DFT results

barium aluminum niobate (space group Fm-3m, No. 225), (111) biaxial strain, ε = +2% by PBEsol → V/N 12.9 Å^3/atom
Hg4SSeTe2 (space group I-4) by r2SCAN → V/N 31.5 Å^3/atom
Cs2H6MnNa (space group P-3m1, No. 164), (0001) biaxial strain, ε = +3% by AM05 → V/N 20.8 Å^3/atom
fct CoPt by PBEsol → V/N 12.9 Å^3/atom [measured: volume 13.34 Å³/atom (diffraction)]
Mn3Ge (space group Pm-3m), -3% uniaxial strain along [001] by WC → V/N 11.7 Å^3/atom
PtMn (space group P4/mmm), +0.75% uniaxial strain along [100] by HISS → V/N 15.4 Å^3/atom [measured: unstrained PtMn (P4/mmm): volume 14.66 Å³/atom (diffraction)]
ICl3 (space group P-1) by r2SCAN+D3(BJ) → V/N 29.9 Å^3/atom [measured: volume 30.47 Å³/atom (diffraction)]
Al3CoNiRu (space group P-3m1, No. 164), P-3m1 atomic arrangement with 100% mixed pairs by r2SCAN → V/N 12.1 Å^3/atom